Calculated properties

Experimentally, YTaO4 (P2/c) has an optical gap of 5.1 eV (at an unstated temperature, from absorption and luminescence, on a powder). Within an optimally tuned hybrid with spin-orbit coupling, M'-yttrium tantalate (space group P2/c) (with r2SCAN cell and atomic positions) is found to have a calculated bandgap energy of 6.4 eV.
As measured, TlTiO(PO4) (Pna21) has a volume of 13.72 Å³/atom (293 K, diffraction). Within BLYP, KTP-type thallium titanyl phosphate is found to have a V/N of 15 Å3/atom.
MoPt2-type VPt2 was studied in BLYP, where its net magnetization equals 0.0 Bohr magnetons per atom.
As measured, CaO (Fm-3m) has a formation enthalpy of -634.9 kJ/mol, or -3.29 eV/atom (cubic, 298 K). B1 quicklime was studied in MS2, where its E_f equals -3.0 eV/atom.
Experiment gives HoVO4 (I41/amd) a C33 of 310.5 GPa, a C44 of 48.5 GPa and a C66 of 16.1 GPa. Within optB88-vdW, zircon-type holmium orthovanadate is found to have a C33 of 311 GPa, a C44 of 47.1 GPa and a C66 of 18.4 GPa.
In the lab, Ba3V2O8 (R-3m) shows a = 5.791, c = 21.321 Å (diffraction). Within rev-vdW-DF2, Ba3V2O8 (space group R-3m) is found to have an a-axis lattice constant of 5.776 Å and a c of 21.333 Å.
When Er2S3 (P21/m) is measured, the band gap is 2.58 eV (monoclinic, single crystal). Within G₀W₀@PBE, D-type erbium(III) sulfide (with r2SCAN cell and atomic positions) (remark: 4f levels left out) is found to have a calculated E_g^dir of 2.68 eV.
Within HSE06+D3, monoclinic RbPb2Cl5 (rubidium lead chloride) (space group P21/c) is found to have an E_f of -1.6 eV/atom.
In experiments on KF (Fm-3m), the zone-centre TO phonon is 189.7 cm⁻¹ (300 K). KF (space group Fm-3m) was studied in PET-MAD, harmonic, on a structure that the potential relaxed and DFT didn't, where its ω_TO(Γ) equals 204 cm-1.
β-lithium gallate was studied in r2SCAN+D4, where its C33 equals 165 GPa, its C44 equals 53.3 GPa and its C66 equals 53.8 GPa.
Within vdW-DF3-opt2, cubic copper(I) nitride (remark: the highest polar mode's) is found to have an ω_TO(Γ) of 649 cm-1.
In the lab, Cr (Im-3m) shows a volume of 11.99 Å³/atom (diffraction). α-chromium was studied in r2SCAN+rVV10, where its V/N equals 13 Å3/atom.
Within r2SCANh, rock-salt nickel(II) oxide (remark: in its own antiferromagnetic order) is found to have a net magnetization of 0.0 Bohr magnetons per atom.
In experiments on LiInS2 (Pna21), the band gap is 3.54 eV (single crystal). β-NaFeO2-type lithium thioindate was studied in HSE06 hybrid DFT, where its calculated bandgap energy equals 3.4 eV.
In experiments on Fe2TiO4 (ulvöspinel, Fd-3m), the saturation moment per atom is 0.029 μB (in a saturating field, approximate; weak net moment of a nominal antiferromagnet). inverse spinel iron orthotitanate (space group Imma) was studied in DFT-LDA, where its net magnetization equals 0.1 Bohr magnetons per atom.
Experimentally, Ba4Cu3Ge20 (Pm-3n) has a Debye temperature of 306 K (clathrate, calorimetric, heat capacity). cubic Ba4Cu3Ge20 (barium copper germanide) (space group Pm-3n) was studied in DFT (PBE), where its P-wave velocity equals 3.94 km/s, its transverse sound speed c_T equals 2.08 km/s and its characteristic Debye temperature Θ equals 241 K.
When BaTm2CuO5 (Pnma) is measured, a = 12.101, b = 5.628, c = 7.079 Å (diffraction, on the paper's own axes). Within DFT (PBE), green phase BaTm2CuO5 is found to have an a-axis lattice constant of 12.101 Å, a unit cell dimension b of 5.638 Å and a c of 7.141 Å.
Experiment gives PbS (Fm-3m) a volume of 25.86 Å³/atom (120 K, diffraction). Within SCAN, galena (lead(II) sulfide) (space group Fm-3m) is found to have a V/N of 26 Å3/atom.
lillianite Pb3Bi2S6 was studied in revTPSS, where its K_0 equals 52 GPa.
Within HSEsol, barite-type barium chromate (remark: from a calculation that gave no moduli) is found to have a C11 of 95.6 GPa, a C12 of 47.6 GPa, a C13 of 42.7 GPa, a C33 of 113 GPa, a C44 of -2.8 GPa and a C66 of 16.0 GPa.
When BaY2ZnO5 (Pnma) is measured, the static permittivity is 15.4 (ceramic, at 10 GHz). BaY2ZnO5 (space group Pnma) was studied in revPBE+D3, where its static k value equals 21.
Experimentally, SrWO4 (I41/a) has a highest zone-centre phonon of 921 cm⁻¹ (room-temperature Raman scattering). scheelite-type strontium tungstate was studied in r2SCANh (remark: without LO-TO splitting), where its highest optical phonon frequency at Γ equals 951 cm-1.
In the lab, GdRh2Si2 (I4/mmm) shows a = 4.042, c = 9.986 Å (ThCr2Si2-type tetragonal, powder X-ray diffraction). Within vdW-DF2, tetragonal GdRh2Si2 (gadolinium rhodium silicide) (space group I4/mmm) is found to have an a-axis lattice constant of 4.186 Å and a c of 10.199 Å.
When TbScO3 (Pnma) is measured, the band gap is 5.61 eV (film, ellipsometry). orthorhombic TbScO3 (terbium scandate) (space group Pnma) was studied in HSEsol (remark: 4f levels left out), where its calculated bandgap energy equals 6.4 eV.
corundum-type titanium(III) oxide (space group R-3c) was studied in r2SCAN+U, where its spin magnetic moment of Ti equals 0.64 μ_B.
Within vdW-DF3-opt2, cubic Gd-Al compound GdAl2 (space group Fd-3m) is found to have a spin magnetic moment of Gd of 7.14 μ_B.
As measured, NaInTe2 (I4/mcm) has a = 8.33, c = 7.27 Å. Within SCAN, tetragonal NaInTe2 (sodium indium telluride) (space group I4/mcm) is found to have an a-axis lattice constant of 8.339 Å and a c of 7.207 Å.
L21 Ru2VSi was studied in r2SCAN+rVV10, where its V/N equals 13 Å3/atom.
cubic Ni-Nb-Al compound Ni2NbAl (space group Fm-3m) was studied in revPBE+D3, where its V/N equals 13 Å3/atom.
When SnP2S6 (R3) is measured, a = 5.999, c = 19.424 Å (layered rhombohedral R3, hexagonal setting). Within DFT (PBE), rhombohedral SnP2S6 (space group R3) is found to have an a-axis lattice constant of 6.143 Å and a c of 22.555 Å.
In experiments on CeAl2 (Fd-3m), the formation enthalpy is -39 kcal/mol (298 K). C15 cerium dialuminide was studied in r2SCAN+rVV10, where its E_f equals -0.5 eV/atom.
Experimentally, ZrN (Fm-3m) has a formation enthalpy of -365.3 kJ/mol (298 K, NIST-JANAF thermochemical tables). rock-salt zirconium nitride (space group Fm-3m) was studied in HSE06 hybrid DFT, where its E_f equals -1.9 eV/atom.